Simulation summary

La₂AgAuO₆ (Pm)
functional: DFT (LDA)
calculated bandgap: 1.21 eV

CuPtSn₈ (C222)
functional: DFT (LDA)
formation energy per atom: -0.18 eV per atom

YC (R3̄m)
functional: DFT (LDA)
calculated bandgap: 0.00 eV

InGaS3 (Cmc21)
functional: SCAN+rVV10
calculated bandgap: 2.17 eV
experiment: InGaS3 (P61): band gap = 2.73 eV (imaging spectroscopic ellipsometry)

Y2AsO2 (I4/mmm)
functional: DFT (r2SCAN)
average DOS within approximately ±0.2 eV of the Fermi level: 0.152 states/eV per atom

WV₃N₄ (Pmm2)
functional: DFT (r2SCAN)
cell volume per atom: 8.9 Å³ per atom

In₂NP (P3m1)
functional: DFT (r2SCAN)
minimum optical phonon frequency ω_min at the Γ point (imaginary modes negative): 42.59 cm^-1

TaNbMo8 (Cmmm), +1% biaxial strain in the (001) plane
functional: DFT (PBEsol)
cell volume per atom: 15.9 Å³ per atom

MoCu (P2₁/m)
functional: DFT (PBEsol)
average DOS within approximately ±0.2 eV of the Fermi level: 0.523 states/eV per atom
avg. Fermi velocity vF: 4.643 10⁵ m/s
directionally averaged bare plasma frequency: 5.619 eV
directionally averaged resistivity–mean free path product: 9.194 10⁻¹⁶ Ω m²

HfPd₂ (P6/mmm)
functional: RPA@r2SCAN
formation energy per atom: -0.53 eV per atom

Pb2Zn4S5Se (R3m), on the lattice of Hg2Zn4S5Se
functional: PET-MAD-S 1.6 (machine-learned potential)
minimum optical phonon frequency ω_min at the Γ point (imaginary modes negative): -46.79 cm^-1

BePb₂SSe₂ (P3̄m1)
functional: TM
cell volume per atom: 22.6 Å³ per atom

InB₄NAs₄ (R3m)
functional: PBE0
calculated bandgap: 1.67 eV

AcHgO₆I (P312), +3% equibiaxial strain in (101̄0), other strain components zero
functional: DFT (r2SCAN)
strain energy: 18.73 meV per atom
⟨σ∥⟩ (tension positive): 5.941 GPa

Ru₂AgGa₄ (I4/mmm)
functional: hybrid DFT (HSE06)
bulk modulus B: 152 GPa

TmBi2O4Br (P4/mmm), +1.5% biaxial strain in the (001) plane
functional: DFT (PBEsol)
average DOS within approximately ±0.2 eV of the Fermi level: 0.982 states/eV per atom
spin polarisation near the Fermi level: -100 %
maximum spin magnetic moment on a single atom: 1.781 Bohr magnetons
strain energy: 6.877 meV per atom
⟨σ∥⟩ (tension positive): 3.225 GPa

Rb2CaCl2I2 (I4/mmm), at 6 GPa
functional: DFT (LDA)
cell volume per atom: 29.2 Å³ per atom

Ba2CuO3 (Immm), +1.5% biaxial strain in the (001) plane
functional: hybrid DFT (HSE06)
cell volume per atom: 17.3 Å³ per atom

K₂NaBi (F4̄3m)
functional: MACE-MPA-0 (machine-learned potential)
Voigt–Reuss–Hill shear modulus: 7.42 GPa
VRH-averaged elastic modulus E: 19.30 GPa
C11: 21.47 GPa
C12: 13.47 GPa
C44: 11.21 GPa
Poisson's ratio νH in the Hill approximation: 0.301

Ca₂Au₂SeTeF₂ (P4mm)
functional: DFT (r2SCAN)
density ρ: 7.673 g cm⁻³
mean nearest-neighbor separation: 2.615 Å
unit cell dimension a: 4.033 Å
c-axis lattice parameter: 9.561 Å
mean distance d_avg of the 8 nearest atoms from the Au site: 2.865 Å

YPdP (P63/mmc), +3% biaxial strain in the (0001) plane, other dimensions held
functional: DFT (PBEsol)
strain energy: 33.52 meV per atom
⟨σ∥⟩ (tension positive): 9.030 GPa

KMgCuSe2 (P2/c)
functional: DFT (LDA)
formation energy per atom: -0.89 eV per atom

Mn₄C₅ (I4/m)
functional: DFT (r2SCAN)
average DOS within approximately ±0.2 eV of the Fermi level: 0.388 states/eV per atom
spin polarisation near the Fermi level: 42.13 %
maximum spin magnetic moment on a single atom: 2.338 Bohr magnetons

NiCuP₂ (P3̄m1)
functional: PBEsol+DMFT
highest long-lived on-site d-electron moment in the paramagnetic (PM) phase: 0.033 Bohr magnetons
largest equal-time local magnetic moment of any d shell: 1.010 Bohr magnetons
m*/m_band: 1.055

rutile GeO2 (P42/mnm), +2% biaxial strain in the (110) plane, other dimensions held
functional: PBE0
calculated bandgap: 3.79 eV
experiment: unstrained GeO2 (rutile, P42/mnm): band gap = 4.68 eV

Zn₃CdBi₂P₂N₈ (P1)
functional: SG4
remark: doubtful
mh* (harmonic average over directions): 0.562 mₑ

Ta₂AlC (R3m)
functional: DFT (PBEsol)
remark: without LO-TO splitting
maximum zone-center phonon frequency (no LO-TO splitting): 679 cm^-1

CaO₂ (C2/c), -4.5% equibiaxial strain in (001), other strain components zero
functional: GW (G0W0@r2SCAN)
calculated bandgap: 6.33 eV

YHf₂Rh₃ (P4/mmm)
functional: HSEsol
bulk modulus B: 161 GPa

AlN, +1% [0001] uniaxial strain
functional: MEAM (force field)
remark: without LO-TO splitting
maximum zone-center phonon frequency (no LO-TO splitting): 800 cm^-1
experiment: AlN (F-43m): highest zone-centre phonon = 646 cm⁻¹ (film, infrared spectroscopic ellipsometry)

SrCO₃ (R3m)
functional: hybrid DFT (HSE06)
calculated Eg^dir: 6.475 eV

Y₂CuAgSe₄ (Cm)
functional: AK13
remark: doubtful
CBM effective mass: 1.12 mₑ